Calculated properties

Compound; Space group; System; Functional; Mean atomic volume [Å³ per atom]; expt.
InP; -; under uniaxial strain of +2.4% in the [110] direction; PBEsol; 25.6; unstrained InP (F-43m): volume = 25.41 Å³/atom (diffraction)
Al₅GaN₄P₂; No. 156; -; PBEsol; 13.3; -
O₁₀TaV₃; No. 1; -; r2SCAN; 10.8; -
Al₅As₆In; No. 162; under uniaxial strain of -1% in the [1-100] direction; LDA; 18.5; -
RhW; No. 51; ε_biax = +2.4% in the (010) plane; r2SCAN; 15.2; -
InPdZr; No. 194; -; vdW-DF3-opt2; 18.8; -
BaIrO₆Si; No. 149; under uniaxial strain of +2% in the [11-20] direction; HSE03; 13.8; -
KScSe₂; No. 166; -; WC; 25.5; -